{"formula": "Mn2CoSn", "sg": "Pmm2", "xc": "DFT (PBE)", "largest atomic moment [μB]": 3.06, "magnetisation [T]": 0.00, "size of the spin polarisation at Fermi level [%]": 0.0, "lead of parallel spins over the best other order [meV per magnetic atom]": -12, "measured": "Mn2CoSn (F-43m): saturation moment per atom = 0.745 μB (polycrystal, 5 K, SQUID)"}
{"formula": "Cs2PdBr5", "sg": "I4mm", "xc": "HSEsol", "largest atomic moment [μB]": 0.41, "magnetisation [T]": 0.00, "lead of parallel spins over the best other order [meV per magnetic atom]": -8}
{"formula": "CrPtSb", "sg": "F-43m", "xc": "DFT (r2SCAN)", "largest atomic moment [μB]": 3.52, "magnetisation [T]": 0.00, "size of the spin polarisation at Fermi level [%]": 0.0, "lead of parallel spins over the best other order [meV per magnetic atom]": -9}
{"formula": "Eu2ScTaO6", "sg": "P21/c", "xc": "DFT (PBE)", "largest atomic moment [μB]": 6.58, "magnetisation [T]": 0.00, "lead of parallel spins over the best other order [meV per magnetic atom]": -8}
{"formula": "VF2", "sg": "P42/mnm", "xc": "r²SCAN+rVV10", "largest atomic moment [μB]": 2.24, "magnetisation [T]": 0.00, "lead of parallel spins over the best other order [meV per magnetic atom]": -8}
{"formula": "Na2Ti2As2O", "sg": "I4/mmm", "xc": "DFT (r2SCAN)", "largest atomic moment [μB]": 0.49, "magnetisation [T]": 0.00, "lead of parallel spins over the best other order [meV per magnetic atom]": -20}
{"formula": "VRuGe", "sg": "F-43m", "xc": "DFT (PBEsol)", "remark": "the magnetic order is undecided", "largest atomic moment [μB]": 0.22, "magnetisation [T]": 0.08, "size of the spin polarisation at Fermi level [%]": 25, "lead of parallel spins over the best other order [meV per magnetic atom]": 1}
{"formula": "NiSb2O4", "sg": "P42/mbc", "xc": "DFT (r2SCAN)", "largest atomic moment [μB]": 1.65, "magnetisation [T]": 0.00, "lead of parallel spins over the best other order [meV per magnetic atom]": -11}
{"formula": "Mn5FeGa2", "sg": "P-4m2", "xc": "r²SCAN+rVV10", "largest atomic moment [μB]": 3.61, "magnetisation [T]": 0.33, "size of the spin polarisation at Fermi level [%]": 61, "lead of parallel spins over the best other order [meV per magnetic atom]": -108.8}
{"formula": "Cs3NiO2(O2)2", "sg": "P-1", "xc": "DFT (r2SCAN)", "largest atomic moment [μB]": 0.65, "magnetisation [T]": 0.15, "lead of parallel spins over the best other order [meV per magnetic atom]": 1}
{"formula": "MnP-type CoAs", "xc": "DFT (PBE)", "largest atomic moment [μB]": 0.27, "magnetisation [T]": 0.11, "size of the spin polarisation at Fermi level [%]": 23, "lead of parallel spins over the best other order [meV per magnetic atom]": 2}
{"formula": "RbRh2VTe6", "sg": "P-31m", "xc": "r²SCAN+rVV10", "remark": "the magnetic order is undecided", "largest atomic moment [μB]": 1.89, "magnetisation [T]": 0.06, "size of the spin polarisation at Fermi level [%]": 22, "lead of parallel spins over the best other order [meV per magnetic atom]": 0.0}
{"formula": "CuMnTeO6", "sg": "P42nm", "xc": "hybrid DFT (HSE06)", "largest atomic moment [μB]": 2.64, "magnetisation [T]": 0.25}
{"formula": "Th2FeOs3", "sg": "P63/mmc", "xc": "DFT (r2SCAN)", "largest atomic moment [μB]": 2.94, "magnetisation [T]": 0.00, "size of the spin polarisation at Fermi level [%]": 0.0, "lead of parallel spins over the best other order [meV per magnetic atom]": -18.9}
{"formula": "WICl2", "sg": "Cmcm", "xc": "r²SCAN+U+rVV10", "largest atomic moment [μB]": 1.85, "magnetisation [T]": 0.00}
{"formula": "Cu2FeGeTe4", "sg": "I-42m", "xc": "DFT (r2SCAN)", "largest atomic moment [μB]": 3.27, "magnetisation [T]": 0.00, "size of the spin polarisation at Fermi level [%]": 0.0, "lead of parallel spins over the best other order [meV per magnetic atom]": -19}
{"formula": "SrCoFeO4", "sg": "Cc", "xc": "DFT (r2SCAN)", "largest atomic moment [μB]": 3.42, "magnetisation [T]": 0.12, "lead of parallel spins over the best other order [meV per magnetic atom]": -398}
{"formula": "NaU2Br6", "sg": "P-3", "xc": "r²SCAN+rVV10", "largest atomic moment [μB]": 3.16, "magnetisation [T]": 0.32, "size of the spin polarisation at Fermi level [%]": 100, "lead of parallel spins over the best other order [meV per magnetic atom]": 6}
{"formula": "TiV2Cl6", "sg": "C2/c", "xc": "r²SCAN+rVV10", "largest atomic moment [μB]": 2.38, "magnetisation [T]": 0.00, "lead of parallel spins over the best other order [meV per magnetic atom]": -81}
{"formula": "Sr2CoMnO5", "sg": "Ima2", "xc": "DFT (r2SCAN)", "largest atomic moment [μB]": 3.10, "magnetisation [T]": 0.00, "lead of parallel spins over the best other order [meV per magnetic atom]": -133}
{"formula": "Gd2Ga9", "sg": "P-62m", "xc": "DFT (r2SCAN)", "largest atomic moment [μB]": 7.13, "magnetisation [T]": 0.00, "size of the spin polarisation at Fermi level [%]": 0.0, "lead of parallel spins over the best other order [meV per magnetic atom]": -24.5}
{"formula": "Pb2TiTcO6", "sg": "Imm2", "xc": "DFT (r2SCAN)", "largest atomic moment [μB]": 1.18, "magnetisation [T]": 0.17, "size of the spin polarisation at Fermi level [%]": 82, "lead of parallel spins over the best other order [meV per magnetic atom]": 39}
{"formula": "Ra2Fe2O5", "sg": "I4/mmm", "xc": "DFT (r2SCAN)", "largest atomic moment [μB]": 3.54, "magnetisation [T]": 0.00, "lead of parallel spins over the best other order [meV per magnetic atom]": -307.1}
{"formula": "LiFe3O4", "sg": "P1", "xc": "r²SCAN+U", "largest atomic moment [μB]": 3.95, "magnetisation [T]": 0.75, "lead of parallel spins over the best other order [meV per magnetic atom]": -43}
{"formula": "EuBeSi", "sg": "P63/mmc", "xc": "r²SCAN+rVV10", "largest atomic moment [μB]": 6.72, "magnetisation [T]": 1.41, "size of the spin polarisation at Fermi level [%]": 94, "lead of parallel spins over the best other order [meV per magnetic atom]": 78.8}
{"formula": "Ba2BiRuO6", "sg": "R-3", "xc": "DFT (r2SCAN)", "largest atomic moment [μB]": 1.63, "magnetisation [T]": 0.00, "lead of parallel spins over the best other order [meV per magnetic atom]": -22}
{"formula": "K3Mn2AuO4", "sg": "P4/mmm", "xc": "DFT (r2SCAN)", "largest atomic moment [μB]": 3.00, "magnetisation [T]": 0.00, "lead of parallel spins over the best other order [meV per magnetic atom]": -181}
{"formula": "LiFe2O2(BO3)", "sg": "P2/m", "xc": "r²SCAN+U", "largest atomic moment [μB]": 3.99, "magnetisation [T]": 0.00, "lead of parallel spins over the best other order [meV per magnetic atom]": -113}
{"formula": "Rb3CrMn2As3", "sg": "Cmme", "xc": "r²SCAN+rVV10", "largest atomic moment [μB]": 4.05, "magnetisation [T]": 0.00, "size of the spin polarisation at Fermi level [%]": 0.0, "lead of parallel spins over the best other order [meV per magnetic atom]": -236.7}
{"formula": "V3Mn6AlSi2", "sg": "Immm", "xc": "DFT (r2SCAN)", "largest atomic moment [μB]": 3.32, "magnetisation [T]": 1.00, "size of the spin polarisation at Fermi level [%]": 60}
{"formula": "SrFeO3", "sg": "R-3m", "xc": "DFT (r2SCAN)", "largest atomic moment [μB]": 3.51, "magnetisation [T]": 0.61, "size of the spin polarisation at Fermi level [%]": 100, "measured": "SrFeO3 (Pm-3m): saturation moment per atom = 0.7 μB (in a saturating field, 4 K, pulsed-field magnetization along [111]); SrFeO3 (cubic perovskite, Pm-3m): ordered moment = 2.7 μB (for Fe, spiral order, near-stoichiometric oxygen)"}
{"formula": "Li2AuF6", "sg": "P42/mnm", "xc": "DFT (r2SCAN)", "largest atomic moment [μB]": 0.40, "magnetisation [T]": 0.00, "lead of parallel spins over the best other order [meV per magnetic atom]": -28.4}